Computed values

- 10H-ZnS (space group P63mc), +1.5% biaxial strain in the (11-20) plane: MN15-L theoretical band gap E_g 2.86 eV; vs observed: unstrained ZnS (phase not stated): band gap = 3.68 eV (300 K, direct)
- Au3SnBiSb (space group Cmcm): DFT (PBEsol) theoretical band gap E_g 0.00 eV
- SrAgIn2 (space group R3m): hybrid DFT (HSE06) theoretical band gap E_g 0.00 eV
- Ag2WS4 (space group I-42m): DD-RSH-CAM theoretical band gap E_g 2.57 eV
- trigonal As2KRbZn2 (space group P-3m1): revTPSS theoretical band gap E_g 0.51 eV
- tetragonal GeRb2Se4Zn (space group I-42m): rSCAN theoretical band gap E_g 2.08 eV
- γ-N4Si3, shear strain of +3.6% between the [001] and [110] directions: DFT (LDA) theoretical band gap E_g 2.89 eV; vs observed: unstrained N4Si3 (c (cubic), Fd-3m): band gap = 4.8 eV
- tetragonal ordered Ge0.5Si0.5O2 (space group I4_1md): GW (G0W0@r2SCAN) theoretical band gap E_g 6.09 eV
- rhombohedral Ba2CdFe (space group R3m): DFT (PBEsol) theoretical band gap E_g 0.00 eV
- monoclinic B2F10Li3Na (space group C2/m), +0.5% (001) biaxial strain: evGW0@r2SCAN theoretical band gap E_g 12.61 eV
- Ba2AuBi (space group Fm-3m), on the lattice of Ba2AuSb: hybrid DFT (HSE06) theoretical band gap E_g 0.76 eV
- B-O5Ta2 (space group C2/c), -1.5% (001) biaxial strain: HISS theoretical band gap E_g 5.60 eV; vs observed: unstrained O5Ta2 (Amm2): band gap = 4.0 eV (powder, diffuse reflectance)